DFT results

## rhombohedral InAlO3 (R3c)
WC results
calculated direct gap E_g,dir: 2.383 eV

## trigonal AlAsO4 (P3121), -1.6% strain applied along the [0001] axis
HSE06@PBE results
calculated direct gap E_g,dir: 5.759 eV

## rhombohedral Cs2CdSeSO6 (R3m), under 3 GPa
r²SCAN results
calculated direct gap E_g,dir: 4.309 eV

## trigonal GaAlN2 (P3m1), (0001) in-plane biaxial strain of +2.4%, no out-of-plane cell relaxation
HSE06@PBE results
calculated direct gap E_g,dir: 3.758 eV

## trigonal Mo2SeTe3 (P3m1), under 4 GPa
GW (G0W0@PBE) results
remark: doubtful: the step to a band edge, which was taken from another method's bands, may not hold here
calculated direct gap E_g,dir: 1.121 eV

## TaVO5 (I4mm)
PW91 results
calculated direct gap E_g,dir: 0.150 eV

## AlN (P63/mmc)
GW (G0W0@LDA) results
calculated direct gap E_g,dir: 7.003 eV
experiment: AlN (F-43m): smallest direct gap = 5.93 eV (film, spectroscopic ellipsometry)

## zinc-blende GaP (F-43m)
GGA-PBE results
calculated direct gap E_g,dir: 1.547 eV
experiment: smallest direct gap = 2.9 eV (0 K)

## GeSb2Se4, 2D form
GGA-PBE results
remark: doubtful: the gap is so narrow that the bands may be crossed or inverted
calculated direct gap E_g,dir: 0.367 eV

## monoclinic Zr2N2O (P21/m), -1.5% equibiaxial strain in (001)
PBE0@PBE results
calculated direct gap E_g,dir: 3.382 eV

## trigonal LaAlO3 (P3m1)
GGA-PBE results
calculated direct gap E_g,dir: 2.682 eV
experiment: LaAlO3 (R-3c): band gap = 5.6 eV (single crystal, optical measurement)

## orthorhombic Sr2SnTiO6 (Pmm2)
r²SCAN results
calculated direct gap E_g,dir: 3.277 eV